C7H3NF2 (P-1): calculated and measured properties

Volume. Experiment gives 11.80 Å³/atom (174 K, diffraction). Calculations give 10.88 Å³/atom with r2SCAN+rVV10.